Simulation summary

Task: estimate the PBE0@PBE result for rhombohedral MgPbSSe (R3m).
Answer: calculated smallest direct gap 2.253 eV

Task: estimate the PBE result for trigonal Ga3NPAs (P3m1).
Answer: lattice constant a 3.743 Å, lattice constant c 9.233 Å, density 4.879 g/cm³ and mean distance to the nearest neighbour 2.207 Å

Task: estimate the HSE06@PBE result for InAl2As3 (Imm2).
Answer: calculated smallest direct gap 1.817 eV

Task: estimate the PBE result for cadmium gallate spinel.
Answer: energy of formation -1.6 eV per atom
Experimentally, it has a formation enthalpy of -1355 kJ/mol (298 K).

Q: What does PBEsol give for tetragonal Ca2FeNbO6 (P4/mmm)?
A: The density of states within about 0.2 eV of the Fermi level is 0.291 states/eV per atom, the spin polarisation near the Fermi level is -53.12 % and the largest spin moment on one atom is 2.247 μB.

Task: estimate the LAK result for alpha-sodium molybdate (-1% axial strain in the [001] direction) (remark: doubtful).
Answer: mean electron mass 4.84 electron masses

Q: What does PBE+D3(BJ) give for trigonal Ga4TeSe2S (P3m1) ((0001) in-plane biaxial strain of -2.4%)?
A: The volume is 24 Å³ per atom.

Task: estimate the MACE-MPA-0 (machine-learned potential) result for monoclinic Cd2YNbO6 (Cc).
Answer: bulk modulus 64 GPa

Task: estimate the PBEsol result for hexagonal Os (osmium) (P6_3/mmc).
Answer: volume 14 Å³ per atom
When it is measured, the volume is 13.98 Å³/atom (diffraction).

Q: What does PBEsol give for tetragonal Li2Cr2CS (P4mm)?
A: The energy of formation is -0.3 eV per atom.

Q: What does PBE+D3 give for orthorhombic Rb2PbO3 (Cmcm) (+1.6% axial strain in the [100] direction)?
A: The calculated smallest direct gap is 1.088 eV.

Task: estimate the PBE result for monoclinic ZrO2 (P21/c) (-3% biaxial strain in the (001) plane).
Answer: volume 12 Å³ per atom
As measured, unstrained ZrO2 (P21/c) has a volume of 11.72 Å³/atom (diffraction).